First-principles data

Compound  Symmetry  System  Functional  Remark  Result  experimental value
monoclinic strontium metaniobate  No. 12  -  PBEsol  -  Debye temperature from elastic constants 427.0 K  -
FeGe2  I4/mcm  Re substituting for Ge, 1 in 16  PBEsol  -  substitutional energy 1.7 eV  -
tetragonal Zr2PdGa  No. 123  (110) face, 8.5 Å thick  v2-sregTM  -  WF 3.9 eV  -
orthorhombic Sr2Ir4InGe3  No. 21  Ge-site Cu (4-fold site), 1 out of 9  r2SCAN  -  cell length a 6.031 Å; b-axis length 6.024 Å; c 10.68 Å; mean dopant-site bond length (CN = 4) 2.793 Å; ΔV_atom/V_atom -0.444 %  -
trigonal MgBe2N2  No. 164  -  r2SCAN  -  average volume per atom 8 Å³/atom  volume = 7.70 Å³/atom (diffraction)
monoclinic MgZnIn2As2Se2  No. 6  -  PET-OMat-S (machine-learned potential)  -  average volume per atom 28 Å³/atom  -
cubic Ta3NbCo12  No. 229  -  MACE-MPA-0 (machine-learned potential)  -  polycrystalline transverse sound velocity 3.181 km/s; Debye temperature from elastic constants 459.2 K  -
cubic Ba4O3  No. 215  O-site P, 1 out of 12  HSE06  -  computed max. energy gap near EF 0.364 eV; computed E_gap (HOMO-LUMO) 0.000 eV  -
orthorhombic Ag3PTe4  No. 31  (100) face, 13.0 Å thick  PBEsol  -  specific surface energy 0.3 J m⁻²  -
Y2InN  Cmcm  (001) surface, 9.6 Å film  PBEsol  -  WF 3.1 eV  -
tetragonal Co4Pt5Zn  No. 123  -  PBEsol+DMFT  -  largest paramagnetic-state d-shell local moment at long times 1.360 μB; highest instantaneous on-site magnetic moment of the d electrons 1.835 μB  -
tetragonal Nb2RhCo  No. 123  -  PBEsol  doubtful  average Fermi velocity 3.839 10⁵ m/s  -
tetragonal TaMo2B2  No. 127  B-site C, 1 out of 12  r2SCAN  -  substitutional energy 2.1 eV  -
monoclinic Ca2Sc2AlZn7  No. 6  dopants far apart  SevenNet-0 (machine-learned potential)  -  pairwise interaction energy ΔE_int (positive = repulsive) -0.010 eV  -
Ni3GaTe2  P63/mmc  sheet, 1 layer  rVV10  -  WF 4.4 eV  -
cubic MgGa3  No. 221  neutral Ga vacancy, 32 atoms/cell  HSE06  doubtful  density of states within about 0.4 eV of the Fermi energy 0.329 states/eV per atom  -
Hf4MoPd  P4/mmm  -  PBEsol  -  density of states within about 0.2 eV of the Fermi energy 1.199 states/eV per atom  -
trigonal HgBi2  No. 164  (10-10) face, 7.8 Å thick  HSE06  -  WF 4.2 eV  -
monoclinic Co3RhPt2Al8  No. 8  -  SevenNet-l3i5 (machine-learned potential)  -  E_f -0.7 eV/atom  -
monoclinic Ta3Ir2PdGaAlIn  No. 6  -  r2SCAN  -  average volume per atom 16 Å³/atom  -
tetragonal Sc8As3PSb4  No. 139  -  HSE06  -  average volume per atom 23 Å³/atom  -
cubic TiFeTe  No. 216  neutral antisite Te on the Fe sublattice, 48-atom cell, chemical potentials of the pure elements  PBEsol  -  E_form 7.1 eV  -
monoclinic Sr2ZnO2I2  No. 12  Zn-site Sb, 1 out of 6  r2SCAN  -  total spin moment ms of the cell 1 μB; max. atomic spin moment ms 0.162 μB  -
monoclinic Ga5PAs2Sb2  No. 8  (010) face, 8.2 Å thick  LDA  doubtful: it includes the strain energy of another functional's geometry  specific surface energy 0.7 J m⁻²  -
trigonal Y3ScC2Se2  No. 156  -  PBEsol  -  computed energy band gap 0.0 eV  -
orthorhombic Ga2BN3  No. 44  (100) face, 7.4 Å thick  r2SCAN  -  EA 3.5 eV  -
monoclinic SnGeSTe  No. 6  -  GLLB-SC  -  computed energy band gap 0.8 eV  -
trigonal La3P2S  No. 164  neutral La vacancy (next to 3 P and 3 S), 54-atom cell, chemical potentials of the pure elements  rMS-RPBEl  doubtful: it includes the strain energy of another functional's geometry  E_form 4.0 eV  -
4H-niobium diselenide  No. 187  Nb-site Zn (site 1 of 3), 25% Zn-doped  rVV10  -  density of states within about 0.4 eV of the Fermi energy 0.663 states/eV per atom  -
rhombohedral Ba2Pd3In  No. 166  neutral In vacancy, 24-atom cell, chemical potentials of the pure elements  SevenNet-0 (machine-learned potential)  -  E_form 1.6 eV  -
tetragonal Sc3PdAg2  No. 123  -  PBEsol  -  density of states within about 0.2 eV of the Fermi energy 0.827 states/eV per atom; Hill-averaged shear modulus GH 32.72 GPa; VRH Young's modulus 88.64 GPa; elastic stiffness c11 129.4 GPa; elastic stiffness c12 90.35 GPa; elastic stiffness c13 87.28 GPa  -
Cd6SSe4Te  C2  (100) surface, 6.5 Å film  HSE06  -  computed energy band gap 2.3 eV  -